Calculated properties

DFT (r2SCAN) predicts that La₃CuAl₃Ge₂ [P6̄2m] has an electronic density of states near the Fermi level (within about 0.2 eV) of 0.501 states/eV per atom.

DFT (PBEsol) gives YCo₂Zn [R3m] a theoretical bandgap of 0.00 eV.

hybrid DFT (HSE06) gives InGa₃P₃As [R3m] an E_f of -0.43 eV atom⁻¹.

DFT (LDA) gives Cu2InGaSe4 [I-4] an average volume per atom of 23.0 Å^3/atom.

DFT (PBEsol) gives LaAuO₂ [R3̄m] ((0001) biaxial strain, ε = +1%) (remark: without LO-TO splitting) a highest phonon wavenumber at q = 0 (without LO–TO splitting) of 639 cm⁻¹.

DFT (r2SCAN) gives Ca₂Ni₃ [P3̄m1] (constrained to the Sr₂Ni₃ lattice) (remark: without LO-TO splitting) a highest phonon wavenumber at q = 0 (without LO–TO splitting) of 258 cm⁻¹.

SevenNet-0 (machine-learned potential) predicts that K₂FCl [R3̄m] has an average volume per atom of 25.8 Å^3/atom.

MACE-MPA-0 (machine-learned potential) gives black orthorhombic CsPbI₃ an average volume per atom of 48.7 Å^3/atom. Experiment gives it a volume of 44.39 Å³/atom (293 K, diffraction).

DFT (LDA) gives LiO [P6̄m2] an average volume per atom of 7.9 Å^3/atom. In the lab, LiO (P63/mmc) shows a volume of 8.37 Å³/atom (diffraction).

DFT (PBEsol) gives InAlGa2N3As [Pm] an average volume per atom of 14.6 Å^3/atom.

DFT (PBEsol) predicts that KNaSnPbBr6 [R3] has a K_0 of 20 GPa.

EAM (force field) gives CuPd₂ [I4/mmm] an average volume per atom of 13.9 Å^3/atom.

DFT (PBEsol) predicts that TlGaCl₂F₄ [C2/m] has an average electron effective mass of 0.64 m0.

DFT (LDA) predicts that Y₃GaN [Pm3̄m] (remark: without LO-TO splitting) has a highest phonon wavenumber at q = 0 (without LO–TO splitting) of 469 cm⁻¹.

HISS gives Lu₃ScB₈ [P6/mmm] an average volume per atom of 10.8 Å^3/atom.

DFT (PBEsol) predicts that YAuSSe [Cmm2] has a K_0 of 68 GPa.

DFT (r2SCAN) predicts that Zn5SSe4 [R3m] has a cell parameter a of 3.967 angstrom, a lattice constant c of 48.60 angstrom, a ρ of 5.075 g/cm³ and a mean nearest-neighbour distance of 2.414 angstrom.

rMS-RPBEl gives ScTa₂ [Fd3̄m] an electronic density of states near the Fermi level (within about 0.2 eV) of 2.134 states/eV per atom.

DFT (r2SCAN) predicts that CdMg2S2Se [R3m] (at 4 GPa) has a frequency of the lowest Γ-point optical mode (negative values denote imaginary frequencies) of 38.10 cm⁻¹.

hybrid DFT (HSE06) predicts that Al₂PAs [Pmc2₁] (6 GPa) has a theoretical bandgap of 2.33 eV.

N12 gives SrWO4 [R-3m] a frequency of the lowest Γ-point optical mode (negative values denote imaginary frequencies) of -195.6 cm⁻¹, an ε_∞ (isotropic average) of 7.024, a polarization-averaged long-wavelength refractive index of 2.650 and a Δn (n_e − n_o) of -0.578. When SrWO4 (scheelite, I41/a) is measured, the refractive index is 1.8765 (single crystal, at 808 nm, in the basal plane, minimum deviation prism).

DFT (PBEsol) gives AgGeNS [C2/c] (remark: doubtful) a m_h* (harmonic average over directions) of 1.843 m0.

WC gives Ti3C2N [I4/mmm] a theoretical bandgap of 0.00 eV.

DFT (PBEsol) gives Na₂YBiTe₄ [P2/m] ((100) biaxial strain, ε = +2%) a strain-induced change in total energy of 3.689 meV/atom and an average in-plane stress (tensile positive) of 0.915 GPa.